First-principles data

crystal, symmetry, case, measured, theory, remark, result
MoVS4, P-6m2, +1.5% biaxial strain in the (0001) plane, -, rev-vdW-DF2, -, density of states within about 0.2 eV of the Fermi energy 0.323 states/eV per atom; DOS spin polarization near EF -44.11 %; maximum site-projected spin moment 0.714 μ_B
cuprite Cu₂O, -, -, "shear modulus 10.35 GPa (cuprite), Young's modulus 30.12 GPa (cuprite, 293 K), C11 116.5 GPa (pulse-echo), C12 108.6 GPa (cuprite, 293 K), C44 12.14 GPa (293 K, ultrasonic pulse echo)", PBEsol, -, Voigt–Reuss–Hill shear modulus 5.62 GPa; E_VRH 16.63 GPa; stiffness matrix element C11 140.0 GPa; stiffness matrix element C12 125.0 GPa; stiffness matrix element C44 4.64 GPa
trigonal SnSi₅C₆, P3m1, [112̄0] axis strained uniaxially by +3%, -, HSE06@PBE, -, theoretical minimum direct band gap 3.453 eV
cubic MgO, Fm3̄m, P = 6 GPa, -, TPSS, -, reciprocal of the direction-averaged inverse hole effective mass 0.882 m₀
Rh2O3(II)-type In₂O₃, -, +1% (001) biaxial strain, -, PBE, -, E(ε) − E(0) 1.905 meV atom⁻¹; average in-plane stress (σxx + σyy)/2 (tensile > 0) 2.580 GPa
Cd4SeTe3, P3m1, -, -, Stillinger-Weber (force field), without LO-TO splitting, highest Γ-point phonon frequency 235 cm⁻¹
rhombohedral ordered PtSSe₀.₂₅Te₀.₇₅, R3m, -, -, PET-MAD-S 1.6 (machine-learned potential), -, Voigt–Reuss–Hill shear modulus 20.66 GPa; E_VRH 54.07 GPa; stiffness matrix element C11 81.54 GPa; stiffness matrix element C12 34.51 GPa; stiffness matrix element C13 28.76 GPa; stiffness matrix element C33 77.16 GPa
rhombohedral CaAg₄PSb, R3m, in the unit cell of SrAg₄PSb, -, r2SCAN, -, theoretical band gap Eg 0.0 eV
CsNbO3, Amm2, -, CsNbO3 (P21/c): volume 18.67 Å³/atom (diffraction), PBEsol, -, average volume per atom 17 Å^3/atom
InAlNSb, Cm, -1% biaxial strain in the (010) plane, -, PBEsol, doubtful, density of states within about 0.2 eV of the Fermi energy 0.228 states/eV per atom; E(ε) − E(0) 1.072 meV atom⁻¹
hexagonal ZrCo₃B₂, P6/mmm, "+2% strain along the [112̄0] axis, no transverse cell relaxation", -, PBE, -, density of states within about 0.2 eV of the Fermi energy 0.574 states/eV per atom; E(ε) − E(0) 5.169 meV atom⁻¹; uniaxial stress (tension positive) 7.947 GPa
gamma′-Fe4C, Pm-3m, -, -, LAK, -, magnetic moment per atom 2.2 μB/atom
tetragonal Pr₂CuS₄, I4/mmm, -, -, SevenNet-0 (machine-learned potential), -, average volume per atom 22 Å^3/atom
3R graphite (C), -, +2% (0001) biaxial strain, -, rev-vdW-DF2, -, lowest zone-centre optic mode frequency (negative when imaginary) 851.5 cm⁻¹
AuAg, R-3m, -, -, LDA, -, density of states within about 0.4 eV of the Fermi energy 0.319 states/eV per atom
B2 ErZn, -, [110] axis strained uniaxially by +1%, -, PET-OMat-S (machine-learned potential), -, E(ε) − E(0) 0.579 meV atom⁻¹; uniaxial stress (tension positive) 0.853 GPa
monoclinic Ta₅MoC₆, C2/m, -, -, SevenNet-0 (machine-learned potential), without LO-TO splitting, highest Γ-point phonon frequency 600 cm⁻¹
LiIO3, P63, -2% biaxial strain in the (0001) plane, -, MACE-MPA-0+D3(BJ) (machine-learned potential), -, E(ε) − E(0) 4.312 meV atom⁻¹; average in-plane stress (σxx + σyy)/2 (tensile > 0) -2.745 GPa
tetragonal YSc₂InN₄, I4/mmm, -, -, PET-MAD-S 1.6 (machine-learned potential), -, stiffness matrix element C44 127.5 GPa; ν_VRH 0.225; isotropic aggregate VP 7.738 km s⁻¹; polycrystalline transverse sound velocity 4.608 km s⁻¹; ΘD (elastic) 653.0 K
cubic Be₄TeO₇, F4̄3m, -, volume 9.06 Å³/atom (diffraction), MACE-MPA-0 (machine-learned potential), -, average volume per atom 9 Å^3/atom
cubic IrSi₂, Fm3̄m, [001] axis strained uniaxially by -2.4%, -, AM05, -, density of states within about 0.2 eV of the Fermi energy 0.338 states/eV per atom; ⟨vF⟩ 8.128 10⁵ m/s
trigonal PbMgSSe, P3m1, -, -, PBEsol, doubtful, average electron effective mass 0.42 m₀
orthorhombic Ge₃Si₂C, Imm2, -, -, PBEsol, -, cell length a 3.613 Å; cell length b 3.709 Å; c-axis length 15.77 Å; mass per unit volume 4.497 g/cc; average nearest-neighbour interatomic distance 2.201 Å; minimum first-shell coordination distance d_min of Si 2.035 Å
orthorhombic ordered Hf₀.₅Zr₀.₅SiO₄, Amm2, -, -, PBEsol, -, heat of formation -2.7 eV per atom
ZrSi2N4, Pm, -2.4% uniaxial strain along [010], -, PBE, -, average volume per atom 12 Å^3/atom
VPtNi, Pmmm, -, -, MACE-MPA-0 (machine-learned potential), -, average volume per atom 13 Å^3/atom
rhombohedral AgCoAsCl, R3m, -, -, PBEsol, -, average volume per atom 17 Å^3/atom
rhombohedral LaYCr₂O₆, R3, [0001] axis strained uniaxially by +2%, -, MACE-MPA-0 (machine-learned potential), -, E(ε) − E(0) 2.316 meV atom⁻¹; uniaxial stress (tension positive) 3.059 GPa
β-BiI, C2/m, +3% (001) biaxial strain, "BiI (C2/m): electron mass 0.15 m_e (2.6e+18 carriers per cm³, in the basal plane, Shubnikov-de Haas cyclotron mass)", revPBE+D3, -, average electron effective mass 0.20 m₀
KBiCl₄, -, 2D slab, -, PBEsol, -, theoretical band gap Eg 2.7 eV
KO, P-62m, -, -, HSE06@PBE, -, theoretical band gap Eg 4.2 eV
cubic SbF₃, Fm3̄m, -, -, GW (G0W0@PBE), -, theoretical minimum direct band gap 4.791 eV